Calculated properties

When monoclinic Hf5Sn2S12 (#12) is calculated with the learned potential PET-MAD, at its own relaxed structure and not DFT's, the MLIP-optimized volume is 25.08 Å3/atom, the formation energy E_f from a purely MLIP-based relaxation is -1.518 eV atom⁻¹ and the ML-potential energy above competing phases at the potential's own optimised structure is 14 meV atom⁻¹.
We ran DFT (r2SCAN) on monoclinic LiGdO2 (#12) and found that its calculated band gap is 3.04 eV.
When tetragonal PbCdMo2O8 (#82) is calculated with r2SCANh, the formation enthalpy is -1.90 eV atom⁻¹.
We ran the learned potential PET-OMATPES, at its own relaxed structure and not DFT's on MgFeCoGa (F-43m) and found that its volume V after geometry optimisation with a machine-learned force field is 13.22 Å3/atom, its formation energy from a machine learning potential at its own optimized geometries is 0.015 eV atom⁻¹ and its formation energy with respect to competing phases, with relaxations and energies from the same ML interatomic potential is 217 meV atom⁻¹.
When tetragonal Sr2VSi2O8 (#100) is calculated with r2SCAN+U (remark: the magnetic order is undecided), the largest local moment is 0.71 μ_B, the μ_0M_s is 0.00 T and the energy change from FM to the most stable non-FM ordering is 0.0 meV per magnetic atom.
When NiMnO3 (ilmenite, R-3) is measured, the saturation moment per atom is 0.14 μB (approximate, per formula unit). We ran r2SCAN+U on orthorhombic NiMnO3 (#65) and found that its net magnetization is 0.40 Bohr magnetons per atom.
When Ag2Se7S8 (C2) is calculated with DFT-PBE, the cell volume per atom is 26.8 Å3/atom.
We ran hybrid DFT (HSE06) on cubic Cs3YF6 (#225) and found that its calculated band gap is 7.81 eV.
When Cs2KTbCl6 (Fm-3m) is calculated with r2SCAN0 (remark: 4f levels left out), the calculated direct band gap is 7.62 eV.
Experiment gives LuVO4 (I41/amd) a band gap of 3.8 eV (single crystal). When scheelite-type LuVO4 (#88) is calculated with hybrid DFT (HSE06), the calculated direct band gap is 4.18 eV.
We ran DFT (r2SCAN) on Cs2KRuF6 (Fm-3m) and found that its largest local moment is 0.64 μ_B, its μ_0M_s is 0.06 T and its energy change from FM to the most stable non-FM ordering is 0.0 meV per magnetic atom.
We ran r2SCAN+U on Sr3Ni4O12 (P-6m2) and found that its formation enthalpy is -1.43 eV atom⁻¹.
We ran DFT (r2SCAN) on Li7DyS5 (P3m1) and found that its formation enthalpy is -1.67 eV atom⁻¹.
We ran DFT (r2SCAN) on PrMgIrSn (F-43m) and found that its formation enthalpy is -0.46 eV atom⁻¹.
We ran DFT (r2SCAN) on orthorhombic V2NiGa (#40) and found that its calculated band gap is 0.00 eV.
We ran r2SCAN+rVV10 on rhombohedral RbBiF6 (#148) and found that its net magnetization is 0.00 Bohr magnetons per atom.
We ran r2SCAN+U on monoclinic MnAsO4 (#15) and found that its largest local moment is 3.36 μ_B, its μ_0M_s is 0.00 T and its energy change from FM to the most stable non-FM ordering is -2 meV per magnetic atom.
In experiments on Cd2As2O7 (C2/m), the volume is 13.55 Å³/atom (293 K, diffraction). When thortveitite-type Cd2As2O7 is calculated with DFT-PBE, the cell volume per atom is 14.4 Å3/atom.
We ran DFT (r2SCAN) on trigonal Sr3MgTa2O9 (#164) and found that its shear modulus G is 95 GPa and its Young modulus is 236 GPa.
Experiment gives MnP (Pnma) a saturation moment per atom of 0.65 μB (saturation moment per Mn atom). We ran DFT (r2SCAN) on hexagonal MnP (#187) and found that its net magnetization is 0.00 Bohr magnetons per atom.
We ran DFT-PBE on cubic Hf4Ru7As6 (#229) and found that its cell volume per atom is 15.9 Å3/atom.
We ran DFT (r2SCAN) on orthorhombic CuPa2O6 (#64) and found that its cell volume per atom is 12.3 Å3/atom.
We ran HSEsol on hexagonal SrAgP (#187) and found that its formation enthalpy is -0.81 eV atom⁻¹.
When hexagonal MnNiAs (#186) is calculated with DFT (r2SCAN), the largest local moment is 3.86 μ_B, the μ_0M_s is 1.09 T, the absolute value of the spin polarization at E_F is 74 % and the energy change from FM to the most stable non-FM ordering is 84 meV per magnetic atom.